Relaxed structures from a DFT study of P on Zn's site in ZnS (F-43m)

They can include metastable forms and reference structures, such as a clean host or a free molecule. Learned potentials proposed many of the starting structures, and made any amorphous part.

A periodic cell (PS64Zn63, charge -1), relaxed in r2SCAN:
128
Lattice="-10.7802 0 10.7802 0 10.7802 10.7802 -10.7802 10.7802 0" pbc="T T T"
Zn -2.622 2.656 0.04
Zn -5.388 2.703 2.687
Zn -13.472 10.813 2.728
S -4.041 4.047 4.036
S -6.747 6.743 4.029
S -9.443 9.445 4.019
S -12.11 12.148 4.046
Zn -5.398 5.399 5.376
Zn -13.46 8.073 5.39
Zn -8.109 8.101 5.364
Zn -16.127 10.782 5.364
Zn -10.779 10.785 5.385
Zn -5.401 10.779 5.378
Zn -13.458 13.488 5.389
S -6.739 4.046 6.727
S -9.433 6.737 6.731
S -4.05 6.74 6.729
S -12.122 9.429 6.741
S -6.754 9.429 6.727
S -14.808 12.138 6.734
S -9.43 12.13 6.743
S -12.12 14.824 6.741
Zn -2.762 10.778 8.03
Zn -18.696 10.855 8.008
Zn -10.721 2.662 8.1
Zn -5.374 2.715 8.086
Zn -13.441 5.359 8.088
Zn -8.094 5.385 8.083
Zn -2.697 5.383 8.067
Zn -10.776 8.085 8.086
Zn -5.414 8.084 8.075
Zn -13.473 10.781 8.085
Zn -8.089 10.784 8.085
Zn -10.776 13.484 8.091
Zn -5.391 13.489 8.1
Zn -0.365 8.508 8.515
S -9.42 4.035 9.443
S -12.117 6.733 9.435
S -6.751 6.731 9.431
S -14.811 9.427 9.434
S -9.431 9.431 9.439
S -4.069 9.416 9.425
S -12.124 12.126 9.437
S -6.739 12.124 9.438
S -14.816 14.828 9.438
S -9.425 14.826 9.435
S -17.48 12.178 9.455
S -12.19 17.465 9.479
P -0.278 10.201 10.304
Zn -16.116 5.343 10.775
Zn -10.772 5.386 10.785
Zn -5.42 5.366 10.786
Zn -2.806 7.999 10.801
Zn -18.75 8.067 10.774
Zn -13.468 8.084 10.782
Zn -8.088 8.082 10.789
Zn -16.166 10.783 10.779
Zn -10.78 10.782 10.783
Zn -5.391 10.775 10.78
Zn -13.47 13.477 10.785
Zn -8.086 13.481 10.777
Zn -10.771 16.169 10.78
Zn -18.888 13.465 10.857
S -12.097 4.035 12.145
S -14.81 6.73 12.128
S -9.426 6.733 12.138
S -12.119 9.43 12.133
S -6.738 9.429 12.135
S -14.814 12.131 12.136
S -9.425 12.123 12.128
S -4.038 12.124 12.127
S -12.121 14.822 12.136
S -6.734 14.824 12.123
S -9.424 17.553 12.095
S -17.498 9.452 12.151
S -20.203 12.187 12.162
S -17.512 14.83 12.156
S -14.894 17.461 12.176
S -12.311 20.102 12.196
Zn -18.905 10.855 13.434
Zn -8.094 16.196 13.443
Zn -13.454 5.387 13.472
Zn -16.165 8.091 13.469
Zn -10.771 8.088 13.487
Zn -13.47 10.783 13.476
Zn -8.085 10.776 13.483
Zn -21.463 13.491 13.497
Zn -16.173 13.473 13.489
Zn -10.778 13.471 13.471
Zn -18.855 16.175 13.51
Zn -13.477 16.161 13.488
Zn -16.195 18.861 13.513
Zn -10.794 18.881 13.459
S -12.111 6.727 14.821
S -14.818 9.431 14.82
S -9.414 9.421 14.833
S -17.513 12.127 14.836
S -12.113 12.123 14.823
S -6.723 12.128 14.812
S -14.813 14.813 14.842
S -9.425 14.83 14.801
S -12.111 17.497 14.828
S -14.802 20.201 14.822
S -20.193 14.86 14.881
S -17.528 17.523 14.87
Zn -13.469 8.066 16.147
Zn -8.078 13.487 16.141
Zn -10.757 10.773 16.165
Zn -18.844 13.491 16.185
Zn -13.465 13.468 16.173
Zn -21.508 16.225 16.235
Zn -16.169 16.165 16.185
Zn -10.774 16.156 16.175
Zn -18.914 18.825 16.26
S -12.174 9.466 17.463
S -14.862 12.149 17.496
S -9.393 12.122 17.499
S -17.516 14.836 17.55
S -12.092 14.782 17.532
S -14.784 17.491 17.525
S -17.436 20.197 17.465
S -20.296 17.588 17.606
Zn -18.91 16.233 18.832
Zn -16.149 18.847 18.859
S -19.825 20.063 19.955
S -12.142 12.057 20.16
S -14.758 14.77 20.228
S -17.44 17.452 20.208

A periodic cell (PS64Zn63, charge -3), relaxed in r2SCAN:
128
Lattice="-10.7802 0 10.7802 0 10.7802 10.7802 -10.7802 10.7802 0" pbc="T T T"
Zn -5.304 2.702 2.609
S -4.001 4.055 4.001
S -6.723 6.727 4.027
S -9.435 9.411 4.009
S -12.075 12.132 3.968
Zn -5.108 0.128 5.109
Zn -8.044 2.738 5.334
Zn -2.608 2.703 5.303
Zn -5.348 5.403 5.347
Zn -10.772 10.774 5.334
Zn -8.089 8.092 5.351
S -6.704 4.076 6.702
S -9.425 6.739 6.722
S -4.027 6.726 6.723
S -12.126 9.44 6.722
S -6.733 9.413 6.733
S -9.437 12.11 6.731
S -14.743 12.193 6.681
S -12.117 14.802 6.714
Zn -7.682 0.365 7.68
Zn -5.335 2.741 8.042
Zn -8.076 5.393 8.075
Zn -10.784 8.088 8.069
Zn -5.352 8.091 8.088
Zn -13.495 10.784 8.061
Zn -8.075 10.777 8.075
Zn -10.78 13.47 8.082
Zn -13.506 16.103 8.057
Zn -8.111 16.214 8.117
Zn -10.867 18.845 8.362
S -9.419 4.07 9.418
S -6.722 6.739 9.426
S -12.131 6.751 9.423
S -9.431 9.431 9.431
S -4.009 9.41 9.435
S -14.855 9.45 9.412
S -12.138 12.117 9.432
S -6.73 12.11 9.438
S -17.442 12.258 9.422
S -14.826 14.802 9.446
S -9.45 14.795 9.45
S -12.261 17.342 9.491
Zn -10.773 5.394 10.774
Zn -13.502 8.105 10.756
Zn -8.07 8.088 10.783
Zn -16.252 10.757 10.755
Zn -10.784 10.781 10.784
Zn -5.335 10.773 10.772
Zn -13.509 13.44 10.801
Zn -18.921 13.456 10.824
Zn -8.082 13.469 10.78
Zn -10.822 16.12 10.821
Zn -16.175 16.158 10.791
Zn -13.436 18.852 10.847
Zn -8.36 18.845 10.87
S -12.011 20.175 12.009
S -12.11 4.049 12.111
S -14.818 6.743 12.118
S -9.422 6.751 12.132
S -17.553 9.399 12.114
S -12.13 9.429 12.132
S -6.722 9.438 12.127
S -20.243 12.103 12.054
S -14.861 12.095 12.137
S -9.433 12.117 12.139
S -3.97 12.13 12.076
S -17.521 14.831 12.139
S -6.714 14.8 12.118
S -12.171 14.752 12.171
S -14.851 17.486 12.151
S -9.493 17.341 12.263
Zn -13.286 21.514 13.285
Zn -13.432 5.411 13.434
Zn -16.188 8.11 13.441
Zn -18.925 10.824 13.376
Zn -21.451 13.458 13.385
Zn -10.849 18.853 13.435
Zn -10.755 8.105 13.503
Zn -13.491 10.776 13.491
Zn -8.062 10.783 13.494
Zn -10.802 13.439 13.509
Zn -16.199 13.463 13.492
Zn -13.5 16.148 13.499
Zn -8.057 16.102 13.506
Zn -18.836 16.194 13.509
Zn -16.177 18.854 13.514
S -6.682 12.191 14.744
S -14.66 20.213 14.66
S -12.116 6.743 14.82
S -14.828 9.412 14.829
S -17.538 12.101 14.828
S -20.204 14.832 14.82
S -9.446 14.802 14.826
S -9.411 9.45 14.856
S -12.137 12.095 14.862
S -14.85 14.807 14.852
S -12.15 17.485 14.851
S -17.553 17.558 14.883
Zn -13.441 8.11 16.188
Zn -16.169 10.785 16.169
Zn -18.864 13.481 16.165
Zn -13.492 13.463 16.201
Zn -21.535 16.17 16.174
Zn -16.191 16.196 16.194
Zn -10.791 16.157 16.176
Zn -13.513 18.854 16.177
Zn -10.756 10.756 16.251
Zn -18.897 18.968 16.389
S -17.148 20.327 17.148
S -9.425 12.257 17.444
S -14.827 12.099 17.539
S -17.54 14.821 17.541
S -12.139 14.831 17.522
S -12.114 9.398 17.554
S -20.294 17.484 17.559
S -14.881 17.559 17.556
Zn -13.509 16.194 18.836
Zn -13.375 10.823 18.926
Zn -16.163 13.48 18.864
Zn -10.826 13.455 18.922
Zn -16.391 18.969 18.899
S -19.128 19.991 19.138
S -12.054 12.1 20.247
S -14.817 14.83 20.206
S -17.553 17.481 20.299
P -20.641 20.215 20.643
Zn -13.385 13.456 21.453
Zn -16.17 16.167 21.539

A periodic cell (PS64Zn63, charge -2, atomic moments summing to 0.6 μB), relaxed in r2SCAN with forces of up to 0.10 eV/Å left:
128
Lattice="-10.7802 0 10.7802 0 10.7802 10.7802 -10.7802 10.7802 0" pbc="T T T"
Zn -8.227 8.238 0.086
Zn -5.35 2.7 2.651
S -4.027 4.052 4.023
S -6.736 6.746 4.023
S -9.432 9.433 4.008
S -12.104 12.141 4.008
Zn -5.291 0.024 5.288
Zn -8.061 2.735 5.34
Zn -2.655 2.699 5.346
Zn -10.775 10.78 5.347
Zn -10.78 5.384 5.397
Zn -5.376 5.41 5.358
Zn -8.096 8.106 5.36
S -6.717 4.066 6.711
S -9.422 6.744 6.726
S -4.033 6.738 6.724
S -12.12 9.436 6.725
S -6.735 9.424 6.732
S -14.791 12.149 6.707
S -9.431 12.119 6.727
S -12.114 14.81 6.711
Zn -7.824 0.245 7.858
Zn -5.344 2.737 8.053
Zn -8.08 5.394 8.079
Zn -2.691 5.358 8.051
Zn -10.779 8.086 8.074
Zn -5.366 8.1 8.089
Zn -13.476 10.783 8.068
Zn -8.079 10.783 8.076
Zn -10.773 13.479 8.075
Zn -0.221 8.354 8.396
S -9.422 4.061 9.42
S -12.126 6.745 9.425
S -6.728 6.742 9.422
S -14.827 9.441 9.419
S -9.429 9.431 9.429
S -4.016 9.428 9.427
S -12.125 12.125 9.426
S -6.729 12.12 9.428
S -17.457 12.228 9.433
S -14.812 14.826 9.43
S -9.428 14.816 9.425
S -12.203 17.421 9.46
P -10.309 20.293 10.338
Zn -10.775 5.389 10.777
Zn -5.399 5.381 10.781
Zn -13.485 8.092 10.771
Zn -8.076 8.086 10.78
Zn -16.187 10.792 10.756
Zn -10.778 10.782 10.777
Zn -5.353 10.777 10.772
Zn -18.921 13.467 10.832
Zn -13.477 13.471 10.78
Zn -8.079 13.478 10.768
Zn -10.784 16.153 10.781
Zn -13.482 18.843 10.827
S -12.122 4.053 12.119
S -14.82 6.741 12.122
S -9.425 6.745 12.128
S -12.124 9.432 12.126
S -6.727 9.436 12.123
S -17.517 9.477 12.138
S -20.248 12.117 12.066
S -14.824 12.125 12.128
S -9.427 12.124 12.125
S -4.012 12.14 12.099
S -17.516 14.829 12.13
S -12.136 14.802 12.139
S -6.718 14.813 12.112
S -14.862 17.481 12.148
S -9.447 17.457 12.159
S -12.204 20.148 12.183
Zn -16.18 8.105 13.448
Zn -2.654 10.782 13.43
Zn -18.924 10.872 13.417
Zn -21.49 13.453 13.402
Zn -13.454 5.4 13.458
Zn -10.77 8.093 13.488
Zn -13.475 10.783 13.479
Zn -8.072 10.782 13.478
Zn -16.183 13.475 13.479
Zn -10.782 13.468 13.479
Zn -18.854 16.174 13.489
Zn -13.482 16.168 13.483
Zn -8.066 16.154 13.457
Zn -16.179 18.857 13.489
Zn -10.826 18.862 13.457
S -12.119 6.741 14.823
S -14.82 9.427 14.82
S -9.419 9.44 14.832
S -17.519 12.129 14.833
S -12.122 12.121 14.831
S -6.708 12.151 14.789
S -20.21 14.824 14.815
S -14.828 14.815 14.831
S -9.432 14.831 14.805
S -17.536 17.531 14.848
S -12.133 17.488 14.847
S -14.777 20.205 14.776
Zn -13.451 8.098 16.178
Zn -16.169 10.787 16.167
Zn -10.749 10.79 16.197
Zn -18.862 13.495 16.169
Zn -13.476 13.475 16.183
Zn -21.512 16.185 16.176
Zn -16.178 16.174 16.175
Zn -13.479 18.86 16.168
Zn -18.907 18.859 16.253
S -17.371 20.239 17.372
S -12.149 9.479 17.516
S -14.838 12.134 17.517
S -9.415 12.212 17.472
S -17.537 14.844 17.533
S -12.12 14.824 17.517
S -14.83 17.524 17.525
S -20.292 17.537 17.552
Zn -13.428 10.876 18.918
Zn -16.175 13.498 18.857
Zn -10.824 13.454 18.92
Zn -13.479 16.168 18.855
Zn -18.889 16.253 18.865
Zn -16.223 18.864 18.881
S -19.53 19.995 19.55
S -12.057 12.098 20.248
S -14.805 14.814 20.207
S -17.516 17.508 20.263
Zn -13.393 13.442 21.488
Zn -16.157 16.165 21.524

A periodic cell (PS64Zn63, atomic moments summing to 0.6 μB), relaxed in r2SCAN:
128
Lattice="-10.7802 0 10.7802 0 10.7802 10.7802 -10.7802 10.7802 0" pbc="T T T"
P -10.316 10.3 0.465
Zn -2.789 0.053 2.749
Zn -5.402 2.717 2.689
Zn -0.063 2.73 2.713
Zn -8.093 5.405 2.687
Zn -8.04 10.758 2.741
S -4.043 4.052 4.042
S -6.739 6.742 4.042
S -9.438 9.431 4.053
S -12.142 12.132 4.058
Zn -5.391 0.017 5.389
Zn -8.091 2.717 5.378
Zn -2.697 2.722 5.403
Zn -5.388 5.402 5.393
Zn -13.481 8.082 5.398
Zn -8.085 8.083 5.398
Zn -10.783 10.782 5.399
Zn -5.368 10.776 5.412
Zn -8.083 13.471 5.392
S -6.738 4.052 6.737
S -9.434 6.734 6.74
S -4.039 6.743 6.742
S -12.13 9.432 6.74
S -6.74 9.43 6.742
S -14.821 12.141 6.74
S -9.434 12.129 6.74
S -12.124 14.837 6.746
Zn -8.033 0.054 7.992
Zn -5.378 2.722 8.084
Zn -8.087 5.394 8.088
Zn -2.685 5.413 8.097
Zn -16.163 8.083 8.08
Zn -10.781 8.084 8.087
Zn -5.389 8.089 8.09
Zn -13.477 10.785 8.084
Zn -8.085 10.782 8.089
Zn -10.781 13.479 8.087
Zn -8.079 16.163 8.084
S -9.446 4.044 9.418
S -12.128 6.735 9.433
S -6.737 6.734 9.44
S -14.821 9.432 9.431
S -9.433 9.431 9.434
S -4.048 9.443 9.427
S -17.504 12.131 9.419
S -12.128 12.128 9.433
S -6.741 12.128 9.436
S -14.815 14.837 9.437
S -9.435 14.824 9.434
S -12.118 17.546 9.443
Zn -8.067 2.73 10.718
Zn -10.78 5.389 10.781
Zn -13.473 8.084 10.78
Zn -8.086 8.085 10.783
Zn -2.749 8.076 10.77
Zn -16.162 10.782 10.778
Zn -10.78 10.781 10.781
Zn -5.389 10.783 10.784
Zn -13.475 13.479 10.779
Zn -8.084 13.478 10.782
Zn -16.179 16.165 10.789
Zn -10.781 16.174 10.78
S -12.143 4.044 12.115
S -14.821 6.734 12.127
S -9.433 6.732 12.129
S -17.509 9.431 12.123
S -12.126 9.431 12.128
S -6.739 9.432 12.13
S -14.821 12.129 12.127
S -9.433 12.128 12.127
S -4.06 12.154 12.123
S -17.526 14.805 12.127
S -12.127 14.824 12.126
S -6.744 14.838 12.125
S -14.839 17.501 12.141
S -9.44 17.533 12.121
S -20.159 12.178 12.181
S -12.29 20.142 12.276
Zn -13.473 5.395 13.474
Zn -8.089 5.385 13.472
Zn -16.163 8.083 13.475
Zn -10.777 8.086 13.475
Zn -5.399 8.085 13.48
Zn -13.472 10.782 13.476
Zn -8.084 10.783 13.477
Zn -16.169 13.471 13.478
Zn -10.779 13.479 13.476
Zn -13.477 16.163 13.482
Zn -10.796 18.835 13.518
S -12.121 6.734 14.824
S -14.819 9.43 14.821
S -9.432 9.433 14.823
S -17.496 12.12 14.846
S -12.126 12.129 14.82
S -6.739 12.138 14.822
S -20.215 14.805 14.815
S -14.825 14.811 14.824
S -9.436 14.838 14.817
S -17.523 17.502 14.819
S -14.85 20.207 14.849
S -12.139 17.487 14.856
Zn -13.471 8.089 16.171
Zn -8.082 8.086 16.162
Zn -10.778 10.783 16.172
Zn -13.476 13.471 16.18
Zn -10.789 16.149 16.196
Zn -21.553 16.165 16.163
Zn -16.17 16.165 16.171
S -12.134 9.443 17.513
S -14.813 12.119 17.528
S -9.438 12.154 17.501
S -17.517 14.812 17.516
S -12.127 14.806 17.529
S -20.201 17.501 17.503
S -14.821 17.504 17.521
S -17.493 20.207 17.491
Zn -10.792 8.077 18.813
Zn -13.428 10.823 18.914
Zn -10.831 13.426 18.909
Zn -16.162 13.471 18.865
Zn -13.474 16.157 18.867
S -20.065 20.143 20.053
S -14.812 14.806 20.214
S -17.485 17.487 20.203
S -12.071 12.068 20.271
Zn -13.432 13.427 21.51
Zn -18.824 18.835 21.544
Zn -16.144 16.149 21.552

A periodic cell (PS64Zn63, charge +2, atomic moments summing to 0.7 μB), relaxed in r2SCAN:
128
Lattice="-10.7802 0 10.7802 0 10.7802 10.7802 -10.7802 10.7802 0" pbc="T T T"
Zn -8.043 8.049 0.034
Zn -2.756 2.746 0.109
Zn -5.42 2.726 2.707
Zn -8.084 5.396 2.695
Zn -2.713 5.421 2.712
Zn -10.752 8.049 2.738
Zn -5.38 8.08 2.702
Zn -8.049 10.686 2.731
Zn -2.775 0.068 2.776
Zn -0.104 2.749 2.757
S -4.044 4.049 4.043
S -6.741 6.743 4.039
S -9.449 9.432 4.056
S -12.137 12.127 4.073
Zn -5.39 0.01 5.391
Zn -8.072 2.726 5.358
Zn -2.707 2.725 5.417
Zn -5.391 5.4 5.39
Zn -13.477 8.081 5.405
Zn -8.078 8.08 5.399
Zn -2.703 8.079 5.377
Zn -10.783 10.781 5.428
Zn -5.391 10.778 5.389
Zn -8.09 13.463 5.4
Zn -10.779 16.168 5.39
S -6.737 4.049 6.736
S -9.44 6.737 6.731
S -4.04 6.743 6.74
S -12.133 9.427 6.743
S -6.735 9.436 6.735
S -14.822 12.129 6.737
S -9.433 12.128 6.746
S -12.12 14.833 6.744
Zn -8.004 0.072 8.005
Zn -10.67 2.747 8.022
Zn -0.037 8.046 8.042
Zn -2.741 10.67 8.039
Zn -5.361 2.725 8.072
Zn -13.469 5.391 8.092
Zn -8.068 5.422 8.066
Zn -2.697 5.394 8.082
Zn -16.156 8.082 8.084
Zn -10.777 8.09 8.087
Zn -5.402 8.079 8.077
Zn -13.473 10.786 8.087
Zn -8.09 10.775 8.088
Zn -10.784 13.476 8.092
Zn -5.399 13.462 8.091
Zn -8.085 16.152 8.085
S -9.433 4.066 9.433
S -12.131 6.739 9.429
S -6.732 6.736 9.44
S -14.817 9.426 9.428
S -9.433 9.429 9.434
S -17.486 12.128 9.423
S -12.127 12.125 9.433
S -6.747 12.127 9.433
S -14.816 14.833 9.44
S -9.434 14.822 9.435
S -12.121 17.526 9.441
S -4.06 9.43 9.451
Zn -8.022 2.75 10.675
Zn -2.74 8.046 10.748
Zn -10.78 5.433 10.779
Zn -13.473 8.09 10.783
Zn -8.088 8.089 10.777
Zn -16.131 10.782 10.776
Zn -10.78 10.781 10.78
Zn -5.431 10.782 10.784
Zn -13.468 13.476 10.776
Zn -8.093 13.476 10.785
Zn -16.171 16.168 10.782
Zn -10.78 16.155 10.781
Zn -5.389 16.168 10.778
P -10.77 21.522 10.785
S -20.326 12.043 12.008
S -12.126 4.066 12.126
S -14.828 6.737 12.121
S -9.428 6.738 12.132
S -17.503 9.433 12.111
S -12.126 9.429 12.127
S -6.742 9.425 12.133
S -14.814 12.128 12.127
S -9.433 12.125 12.127
S -4.074 12.126 12.138
S -17.533 14.797 12.128
S -12.126 14.822 12.126
S -6.744 14.834 12.12
S -14.821 17.513 12.139
S -9.442 17.529 12.121
S -12.177 20.249 12.172
Zn -8.09 5.392 13.47
Zn -10.783 8.089 13.472
Zn -5.404 8.082 13.477
Zn -13.472 10.775 13.47
Zn -8.087 10.786 13.473
Zn -16.16 13.463 13.471
Zn -10.776 13.476 13.467
Zn -13.476 16.151 13.476
S -12.12 6.736 14.828
S -14.825 9.436 14.825
S -9.427 9.426 14.817
S -17.541 12.114 14.799
S -12.127 12.127 14.813
S -6.737 12.128 14.823
S -20.213 14.797 14.808
S -14.824 14.806 14.827
S -9.44 14.835 14.816
S -17.52 17.501 14.822
S -12.139 17.513 14.822
S -14.833 20.196 14.835
Zn -10.776 10.782 16.129
Zn -8.084 8.082 16.157
Zn -13.469 13.462 16.161
Zn -16.17 16.163 16.171
Zn -10.782 16.168 16.172
S -12.109 9.431 17.5
S -14.799 12.113 17.542
S -9.422 12.127 17.485
S -17.514 14.807 17.517
S -12.125 14.794 17.537
S -20.202 17.515 17.522
S -14.82 17.5 17.522
S -17.508 20.197 17.509
S -14.804 14.794 20.216
S -17.521 17.515 20.203
S -20.176 20.262 20.172
S -11.993 12.013 20.342

A periodic cell (PS27Zn26, charge +1), relaxed in r2SCAN with forces of up to 0.11 eV/Å left:
54
Lattice="-8.0852 0 8.0852 0 8.0852 8.0852 -8.0852 8.0852 0" pbc="T T T"
Zn -2.759 2.73 0.121
Zn -5.381 5.355 0.093
Zn -5.392 2.706 2.688
Zn -2.709 5.386 2.706
Zn -5.374 7.991 2.732
Zn -0.12 2.729 2.76
S -4.047 4.04 4.047
S -6.765 6.712 4.043
S -9.459 9.401 4.056
Zn -5.313 0.026 5.308
Zn -8.066 2.762 5.33
Zn -2.69 2.705 5.389
Zn -10.786 5.382 5.402
Zn -5.391 5.407 5.387
Zn -0.096 5.353 5.381
Zn -2.736 7.985 5.37
Zn -8.085 8.086 5.393
Zn -5.411 10.759 5.41
S -6.747 4.065 6.746
S -9.443 6.728 6.731
S -12.109 9.427 6.742
S -6.746 9.419 6.748
S -4.046 6.711 6.765
S -9.455 12.119 6.766
P -7.307 0.783 7.309
Zn -5.329 2.768 8.063
Zn -8.081 5.433 8.079
Zn -10.752 8.097 8.078
Zn -5.394 8.086 8.084
Zn -8.087 10.781 8.086
Zn -10.736 13.526 8.17
S -9.428 4.064 9.43
S -12.109 6.74 9.427
S -6.731 6.727 9.442
S -14.913 9.358 9.365
S -9.442 9.436 9.441
S -9.385 14.873 9.385
S -4.055 9.402 9.46
S -12.131 12.121 9.459
S -6.765 12.121 9.455
Zn -8.081 8.096 10.748
Zn -8.173 13.525 10.735
Zn -10.735 16.092 10.733
Zn -5.405 5.383 10.787
Zn -10.786 10.776 10.785
S -9.426 6.739 12.109
S -12.134 9.406 12.137
S -6.744 9.427 12.106
S -14.845 12.109 12.146
S -9.457 12.118 12.133
S -12.123 14.786 12.124
S -12.142 12.109 14.845
S -9.36 9.344 14.926
S -14.867 14.882 14.867

A periodic cell (PS27Zn26, charge -1), relaxed in r2SCAN with forces of up to 0.11 eV/Å left:
54
Lattice="-8.0852 0 8.0852 0 8.0852 8.0852 -8.0852 8.0852 0" pbc="T T T"
P -0.459 0.402 0.574
Zn -2.63 0.043 2.61
S -4.023 4.038 4.019
S -6.744 6.736 3.987
S -9.415 9.422 4.043
Zn -5.376 5.418 5.331
Zn -8.009 2.65 5.384
Zn -8.077 8.081 5.374
Zn -10.758 10.768 5.366
S -6.701 4.056 6.699
S -9.412 6.717 6.717
S -4.026 6.714 6.72
S -12.096 9.403 6.684
S -6.721 9.409 6.723
S -9.405 12.101 6.694
Zn -5.323 2.697 7.988
Zn -10.811 13.37 8.027
Zn -10.77 2.715 8.108
Zn -8.065 5.388 8.068
Zn -10.771 8.081 8.061
Zn -5.376 8.075 8.074
Zn -8.075 10.779 8.068
S -9.435 4.088 9.427
S -12.126 6.73 9.398
S -6.713 6.714 9.42
S -9.413 9.411 9.416
S -4.057 9.435 9.412
S -12.132 12.058 9.417
S -6.712 12.113 9.403
S -14.699 9.599 9.466
S -9.652 14.52 9.591
Zn -8.122 2.7 10.743
Zn -13.457 8.094 10.732
Zn -10.778 5.433 10.771
Zn -8.063 8.078 10.771
Zn -10.766 10.759 10.778
Zn -5.388 10.781 10.76
Zn -8.079 13.39 10.785
Zn -13.438 13.455 10.779
S -9.397 6.721 12.126
S -12.099 9.389 12.143
S -6.695 9.403 12.108
S -14.806 12.111 12.109
S -12.091 14.812 12.092
S -9.404 12.044 12.167
Zn -10.777 13.464 13.441
Zn -10.719 8.061 13.489
Zn -13.461 10.784 13.457
Zn -16.064 13.497 13.487
Zn -13.461 16.064 13.458
S -9.432 9.494 14.829
S -12.115 12.12 14.803
S -14.791 14.828 14.778
Zn -13.5 13.51 16.069

A periodic cell (PS27Zn26, charge -3), relaxed in r2SCAN with forces of up to 0.15 eV/Å left:
54
Lattice="-8.0852 0 8.0852 0 8.0852 8.0852 -8.0852 8.0852 0" pbc="T T T"
Zn -2.689 5.4 2.742
Zn -0.399 3.076 3.122
S -4.053 4.017 4.045
S -6.709 6.691 3.973
S -9.532 9.357 4.057
Zn -8.074 8.02 5.301
Zn -5.438 5.384 5.388
Zn -10.748 10.802 5.394
Zn -0.067 5.746 5.772
S -9.389 6.593 6.644
S -11.967 9.295 6.586
S -6.702 3.961 6.706
S -4.061 6.697 6.729
S -6.763 9.361 6.691
S -9.456 12.143 6.785
Zn -10.703 7.974 8.007
Zn -13.404 10.505 7.956
Zn -2.717 10.68 7.989
Zn -8.084 5.243 8.073
Zn -5.424 8.012 8.071
Zn -8.075 10.764 8.05
Zn -10.76 13.511 8.183
P -14.817 9.068 8.983
S -12.003 6.599 9.348
S -12.059 12.021 9.303
S -9.572 4.026 9.411
S -6.762 6.614 9.421
S -9.39 9.344 9.391
S -4.091 9.375 9.42
S -6.721 12.098 9.403
S -9.418 14.84 9.414
Zn -13.48 8.014 10.483
S -14.623 10.605 10.457
Zn -10.805 10.7 10.734
Zn -13.664 13.073 10.702
Zn -8.149 13.491 10.718
Zn -10.825 16.034 10.726
Zn -8.07 8.008 10.793
Zn -5.407 10.746 10.771
S -12.202 14.638 12.009
S -12.133 9.304 12.053
S -6.717 9.362 12.12
S -9.41 12.021 12.073
S -9.468 6.763 12.188
S -15.011 12.456 12.555
Zn -13.603 10.717 13.251
Zn -10.817 13.371 13.378
Zn -13.442 16.016 13.434
Zn -10.801 8.179 13.523
Zn -8.133 10.681 13.525
S -12.166 12.01 14.723
S -9.414 9.36 14.861
S -14.736 15.014 15.024
Zn -13.45 13.444 16.049

A periodic cell (PS27Zn26, charge -3), relaxed in r2SCAN with forces of up to 0.18 eV/Å left:
54
Lattice="-8.0852 0 8.0852 0 8.0852 8.0852 -8.0852 8.0852 0" pbc="T T T"
Zn -0.622 1.883 1.704
Zn -5.358 2.719 2.763
Zn -8.06 5.36 2.768
S -9.435 9.378 3.953
S -3.996 4.067 4.083
S -6.673 6.732 4.093
Zn -8.051 8.147 5.342
Zn -10.698 10.76 5.342
Zn -7.935 2.846 5.379
Zn -10.784 5.469 5.405
Zn -5.313 5.427 5.452
S -9.391 6.785 6.741
S -12.074 9.44 6.719
S -9.391 12.091 6.738
S -6.651 4.11 6.813
S -3.981 6.703 6.788
S -6.692 9.429 6.762
Zn -10.884 3.093 8.009
P -1.939 9.171 7.968
Zn -13.516 5.494 8.146
Zn -8.049 5.454 8.132
Zn -10.767 8.118 8.114
Zn -5.305 8.101 8.133
Zn -8.047 10.799 8.111
Zn -13.446 10.747 8.158
Zn -10.686 13.472 8.166
S -14.668 9.301 9.359
S -9.411 4.186 9.465
S -6.688 6.748 9.472
S -12.075 6.759 9.494
S -9.387 9.429 9.488
S -12.082 12.1 9.477
S -6.695 12.114 9.492
S -4.131 9.403 9.605
S -9.401 14.668 9.581
Zn -10.72 5.443 10.844
Zn -13.429 8.17 10.847
Zn -10.814 16.023 10.781
Zn -8.038 8.075 10.863
Zn -10.755 10.777 10.852
Zn -13.523 13.374 10.856
S -14.903 11.992 12.025
S -6.643 9.445 12.131
S -9.377 6.7 12.174
S -9.423 12.129 12.228
S -12.192 14.784 12.164
S -12.026 9.419 12.261
Zn -13.517 10.845 13.412
Zn -15.991 13.419 13.456
Zn -13.535 16.106 13.587
Zn -10.598 8.168 13.653
S -8.619 9.082 14.445
S -12.249 12.281 14.762
S -14.819 14.746 14.868

A periodic cell (PS27Zn26, charge -3), relaxed in r2SCAN with forces of up to 0.21 eV/Å left:
54
Lattice="-8.0852 0 8.0852 0 8.0852 8.0852 -8.0852 8.0852 0" pbc="T T T"
Zn -2.307 0.194 2.432
Zn -7.959 5.769 2.461
Zn -5.376 2.709 2.684
S -4.013 4.059 4.045
S -6.659 6.798 4.144
S -9.377 9.506 4.145
Zn -5.379 5.403 5.398
Zn -8.041 8.13 5.439
Zn -10.779 10.786 5.414
S -6.724 4.039 6.719
S -4.008 6.772 6.658
S -12.127 9.422 6.727
S -9.397 12.12 6.697
S -9.405 6.755 6.762
S -6.672 9.472 6.787
Zn -2.989 5.089 7.863
Zn -10.69 2.695 7.997
Zn -5.595 2.483 8.052
Zn -8.042 5.395 8.088
Zn -10.775 8.118 8.094
Zn -5.286 8.088 8.1
Zn -8.054 10.842 8.116
P -8.791 15.471 9.178
S -6.673 6.742 9.431
S -12.113 6.759 9.447
S -14.919 9.327 9.446
S -9.406 9.464 9.439
S -3.991 9.491 9.421
S -12.376 11.852 9.389
S -6.686 12.166 9.435
S -9.392 4.056 9.454
S -10.393 14.015 9.732
Zn -10.744 5.429 10.776
Zn -8.028 8.122 10.774
Zn -13.484 8.182 10.791
Zn -16.078 10.766 10.791
Zn -10.753 10.903 10.786
Zn -13.336 13.491 10.783
S -9.384 6.757 12.116
S -12.067 9.466 12.143
S -6.705 9.458 12.124
S -14.779 12.167 12.143
S -9.336 12.191 12.097
S -12.099 14.898 12.141
Zn -8.156 10.813 13.447
Zn -10.749 13.513 13.386
Zn -10.658 8.188 13.508
Zn -13.42 10.829 13.476
Zn -16.073 13.564 13.519
Zn -13.481 16.083 13.482
S -9.336 9.473 14.814
S -12.068 12.172 14.811
S -14.803 14.88 14.839
Zn -13.482 13.541 16.092
